{"formula": "trigonal Rb2KNb3O9", "sg": "#156", "xc": "CAM-B3LYP", "calculated band gap [eV]": 7.28}
{"formula": "orthorhombic LaPdGa2Si", "sg": "#44", "xc": "DFT-r2SCAN", "calculated band gap [eV]": 0.00}
{"formula": "tetragonal Mg4AgGa5(101) slab", "sg": "#123", "case": "8.9 Å film", "xc": "r2SCAN-L", "calculated band gap [eV]": 0.00}
{"formula": "trigonal GaAl2P3(10-10) slab", "sg": "#157", "case": "17.3 Å film", "xc": "DFT-HSE06", "calculated band gap [eV]": 2.40}
{"formula": "GaP", "sg": "R-3m", "case": "(0001) surface, 19.1 Å film", "xc": "DFT-HSE06", "calculated band gap [eV]": 0.00, "experiment": "bulk GaP (F-43m): band gap = 2.26 eV (300 K)"}
{"formula": "MgHg2ZnS4", "sg": "R3m", "xc": "HISS", "calculated band gap [eV]": 1.98}
{"formula": "hexagonal EuCdSn", "sg": "#186", "xc": "DFT-HSE06", "calculated band gap [eV]": 0.00}
{"formula": "monoclinic TaNi4Ga(100) slab", "sg": "#12", "case": "4.2 Å film", "xc": "DFT-HSE06", "calculated band gap [eV]": 0.00}
{"formula": "trigonal HfNb2Ir9", "sg": "#164", "xc": "DFT-PBEsol", "calculated band gap [eV]": 0.00}
{"formula": "tetragonal La2Sb(001) slab", "sg": "#129", "case": "9.0 Å film", "xc": "DFT-PBEsol", "calculated band gap [eV]": 0.00, "experiment": "bulk La2Sb (I4/mmm): band gap = 0 eV (a metal, no gap)"}
{"formula": "orthorhombic ZrCuGaSe3(010) slab", "sg": "#63", "case": "13.4 Å film", "xc": "DFT-PBEsol", "calculated band gap [eV]": 0.15}
{"formula": "Zr5RuCo4", "sg": "P4/mmm", "xc": "HSEsol", "calculated band gap [eV]": 0.00}
{"formula": "tetragonal ZrGe2N4", "sg": "#122", "xc": "M06", "calculated band gap [eV]": 4.70}
{"formula": "triclinic NaPSe3", "sg": "#2", "xc": "DFT-PBEsol", "calculated band gap [eV]": 1.04}
{"formula": "monoclinic In2AlAs2Sb", "sg": "#8", "xc": "DFT-HSE06", "calculated band gap [eV]": 0.74}
{"formula": "monoclinic Cs2HfCl4Br2(100) slab", "sg": "#12", "case": "19.1 Å film", "xc": "DFT-r2SCAN", "calculated band gap [eV]": 4.16}